gallium(II) sulfide (space group R-3m), I_S, sublattice concentration 1/14 | DFT-LDA | theoretical width of the largest electronic gap close to EF 1.293 eV | theoretical highest occupied to lowest unoccupied eigenvalue gap 0.000 eV [lab value: GaS (3-layer polytype, R-3m): band gap 2.55 eV (film, room-temperature photoluminescence)]
Te4O9 (space group R-3) | HSE | theoretical width of the largest electronic gap close to EF 3.574 eV | theoretical highest occupied to lowest unoccupied eigenvalue gap 3.574 eV
KIO3 (space group R3c), Rb substituting for K, 1 out of 6 | evGW@r2SCAN | theoretical width of the largest electronic gap close to EF 5.530 eV | theoretical highest occupied to lowest unoccupied eigenvalue gap 5.530 eV [lab value: undoped KIO3 (P1): optical gap 4.02 eV (single crystal, 298 K, optical absorption edge)]
Sn3Pb4S7 (space group Imm2) | HSE | theoretical width of the largest electronic gap close to EF 0.229 eV | theoretical highest occupied to lowest unoccupied eigenvalue gap 0.229 eV
ordered Sn0.75Ge0.25O2 (space group Immm) | HSEsol | theoretical width of the largest electronic gap close to EF 2.715 eV | theoretical highest occupied to lowest unoccupied eigenvalue gap 2.715 eV
alpha-quartz SiO2 (space group P3221) | PBEsol+SOC | theoretical width of the largest electronic gap close to EF 5.826 eV | theoretical highest occupied to lowest unoccupied eigenvalue gap 5.826 eV [lab value: optical gap 8.5 eV (the onset of absorption, not the exciton's peak, at 80 K, by optical absorption, on a single crystal)]
4H-zinc sulphide, Zr_Zn (site 2 of 2), sublattice concentration 1/16 | r²SCAN (remark: doubtful: the moment doesn't fit the electron count, so bands are partly filled on this k-mesh) | theoretical width of the largest electronic gap close to EF 2.329 eV | theoretical highest occupied to lowest unoccupied eigenvalue gap 0.000 eV [lab value: undoped ZnS (4H, P63mc): band gap 3.85 eV]
Ta2Se9 (space group P-1), neutral Se vacancy (site 7 of 9), 44-atom cell | HSE06+D3(BJ) | theoretical width of the largest electronic gap close to EF 1.302 eV | theoretical highest occupied to lowest unoccupied eigenvalue gap 1.302 eV
HfSnSi2O7 (space group C2), Ge_Si, x_Ge = 25% | HSE (remark: doubtful: the cells may differ in a second way, such as a distortion that only some of them made, so their differences needn't come from the stated change) | theoretical width of the largest electronic gap close to EF 4.147 eV | theoretical highest occupied to lowest unoccupied eigenvalue gap 4.147 eV
SnPtS3Se (space group Cm), neutral Sn-on-Pt antisite, 36-atom cell | r2SCAN+D3(BJ) | theoretical width of the largest electronic gap close to EF 0.818 eV | theoretical highest occupied to lowest unoccupied eigenvalue gap 0.818 eV
Zn7CdSeTe7 (space group P1), neutral Se_i, supercell of 32 atoms | GW (G₀W₀@PBE) | theoretical width of the largest electronic gap close to EF 1.318 eV | theoretical highest occupied to lowest unoccupied eigenvalue gap 1.318 eV
Ga8PAs5Sb2 (space group Pmm2) | LC-ωPBE | theoretical width of the largest electronic gap close to EF 5.395 eV | theoretical highest occupied to lowest unoccupied eigenvalue gap 5.395 eV
silver(I) carbonate (space group P2_1/m), Si_C, sublattice concentration 1/6 | GGA-PBEsol | theoretical width of the largest electronic gap close to EF 0.291 eV | theoretical highest occupied to lowest unoccupied eigenvalue gap 0.291 eV [lab value: undoped Ag2CO3 (monoclinic, P21/m): band gap 2.36 eV (powder, UV-vis diffuse reflectance)]
ScK2CsP2O8 (space group P-3m1), neutral V_P, supercell of 28 atoms | HSE (remark: doubtful: the cell's symmetry or starting geometry may have kept it from a lower structure) | theoretical width of the largest electronic gap close to EF 1.992 eV | theoretical highest occupied to lowest unoccupied eigenvalue gap 0.000 eV | total magnetization of the cell 5 μB | largest local spin magnetic moment μ_spin 1.574 μB
MnLa2MgO6 (space group R-3), Li_Mg, sublattice concentration 1/4 | SOGGA | theoretical width of the largest electronic gap close to EF 1.483 eV | theoretical highest occupied to lowest unoccupied eigenvalue gap 0.000 eV
Zn3HgS3Te (space group P3m1) | HISS | theoretical width of the largest electronic gap close to EF 1.094 eV | theoretical highest occupied to lowest unoccupied eigenvalue gap 1.094 eV